formula	space group	theory	remark	result	expt.
CsTmCdTe3	Cmcm	DFT (LDA)	-	a-axis lattice constant 4.361 Å; lattice constant b 16.340 Å; unit-cell edge length c 11.400 Å	a = 4.457, b = 16.824, c = 11.696 Å (293 K, diffraction, on the paper's own axes)
rock-salt BrNa	-	PBE0	-	a-axis lattice constant 5.989 Å	a = 5.95 Å (rock salt, X-ray diffraction)
ScRh3	Pm-3m	r2SCAN+rVV10	-	a-axis lattice constant 3.882 Å	a = 3.898 Å (ordered Cu3Au type)
B2 LaMg	Pm-3m	revTPSS	-	a-axis lattice constant 3.935 Å	a = 3.965 Å (CsCl type, 298 K)
AuGeY	No. 186	DFT-PBEsol	-	a-axis lattice constant 4.413 Å; unit-cell edge length c 7.216 Å	a = 4.41, c = 7.309 Å (diffraction)
CsGdHgSe3	Cmcm	HSEsol	-	a-axis lattice constant 4.261 Å; lattice constant b 15.833 Å; unit-cell edge length c 11.053 Å	a = 4.238, b = 15.73, c = 11.011 Å (153 K, diffraction, on the paper's own axes)
BLiO₃Sr	No. 14	RPBE	-	a-axis lattice constant 6.819 Å; lattice constant b 6.743 Å; unit-cell edge length c 8.025 Å; β angle 124.43 °	a = 6.476, b = 6.684 Å (diffraction, on the paper's own axes)
CuLaOTe	No. 129	HSE06+D3	-	a-axis lattice constant 4.120 Å; unit-cell edge length c 9.102 Å	a = 4.181, c = 9.342 Å (Rietveld refinement of powder diffraction)
F₄OW	No. 2	DFT-PBE	it relaxed far from the starting structure	a-axis lattice constant 5.927 Å; lattice constant b 9.308 Å; unit-cell edge length c 9.388 Å; unit cell angle ∠(b, c) 110.55 °; β angle 90.81 °; angle between the a and b axes 90.56 °	-
RhPb	P6/mmm	HSE06+D3	-	a-axis lattice constant 5.597 Å; unit-cell edge length c 4.372 Å	a = 5.678, c = 4.428 Å (diffraction)
B2 YAu	Pm-3m	HSEsol	-	a-axis lattice constant 3.557 Å	a = 3.559 Å (diffraction)
antifluorite Li2Se	Fm-3m	DFT-r2SCAN	-	a-axis lattice constant 5.986 Å	a = 6.01 Å (cF12)
sillenite-type Bi₁₂O₂₀Si	-	DFT-HSE06	-	a-axis lattice constant 10.161 Å	a = 10.104 Å (cubic, 296 K)
BeBr₂	No. 72	OFR2	-	a-axis lattice constant 5.567 Å; lattice constant b 10.424 Å; unit-cell edge length c 5.525 Å	a = 5.569, b = 10.405, c = 5.543 Å (diffraction, on the paper's own axes)
CsCl-type GdRh	-	revPBE+D3	-	a-axis lattice constant 3.394 Å	a = 3.44 Å (CsCl type)
Pt2Si	I4/mmm	DFT-HSE06	-	a-axis lattice constant 3.933 Å; unit-cell edge length c 5.955 Å	a = 3.93, c = 5.91 Å (tetragonal)
spinel Co₃O₄	-	rev-vdW-DF2	-	a-axis lattice constant 8.056 Å	a = 8.07 Å (powder XRD)
rock-salt ClLi	-	vdW-DF3-opt2	-	a-axis lattice constant 5.077 Å	a = 5.13 Å (rock-salt (B1), 298 K)
β-CdP₂	No. 96	r2SCAN+D3	-	a-axis lattice constant 5.284 Å; unit-cell edge length c 19.742 Å	a = 5.277, c = 19.753 Å
orthorhombic GaLiSe₂	-	r2SCANh	-	a-axis lattice constant 6.865 Å; lattice constant b 8.268 Å; unit-cell edge length c 6.581 Å	a = 6.832, b = 8.237, c = 6.535 Å (diffraction, on the paper's own axes)
C40 NbSi₂	-	revPBE	-	a-axis lattice constant 4.829 Å; unit-cell edge length c 6.632 Å	a = 4.791, c = 6.588 Å (CrSi2 type)
Ba₃Se₉Ta₂	No. 14	DFT-PBEsol	-	a-axis lattice constant 7.249 Å; lattice constant b 12.330 Å; unit-cell edge length c 17.443 Å; β angle 97.31 °	a = 7.358, b = 12.374, c = 17.593 Å (monoclinic Ba3TM2Se9 type, 273 K, single-crystal XRD, on the paper's own axes)
rhombohedral AlLaO₃	No. 167	MS2	-	a-axis lattice constant 5.352 Å; unit-cell edge length c 13.066 Å	a = 3.791 Å (perovskite, 298 K, pseudo-cubic)
Ni₂SnTi	No. 225	BLYP	-	a-axis lattice constant 6.217 Å	a = 6.095 Å (full-Heusler cubic, powder)
rock-salt SrSe	Fm-3m	rVV10	-	a-axis lattice constant 6.303 Å	a = 6.23 Å (cF8)
CsH2PO4	P21/m	vdW-DF2	-	a-axis lattice constant 5.040 Å; lattice constant b 6.395 Å; unit-cell edge length c 7.910 Å; β angle 107.36 °	a = 7.899, b = 6.325, c = 4.89 Å (200 K, experimental value quoted from Frazer et al., on the paper's own axes)
Eu₂Ge₂OS₆Zn	No. 113	optB88-vdW	-	a-axis lattice constant 9.384 Å; unit-cell edge length c 6.138 Å	a = 9.397, c = 6.159 Å (powder XRD)
B2 CdTm	-	HSEsol	-	a-axis lattice constant 3.644 Å	a = 3.645 Å (diffraction)
rock-salt CdO	-	r2SCANh	-	a-axis lattice constant 4.692 Å	a = 4.695 Å (cubic)
lillianite (Bi₂Pb₃S₆)	-	revPBE+D3	-	a-axis lattice constant 4.062 Å; lattice constant b 13.290 Å; unit-cell edge length c 20.550 Å	a = 4.09, b = 13.58, c = 20.51 Å (diffraction, on the paper's own axes)
Ag₃O₄V	No. 15	r2SCANh	-	a-axis lattice constant 10.199 Å; lattice constant b 4.974 Å; unit-cell edge length c 10.205 Å; β angle 115.96 °	a = 10.176, b = 4.978, c = 10.214 Å (single crystal, 100 K, single-crystal X-ray diffraction, on the paper's own axes)
tetragonal F₄LiY	-	RPBE	-	a-axis lattice constant 5.316 Å; unit-cell edge length c 10.978 Å	a = 5.16 Å (single crystal)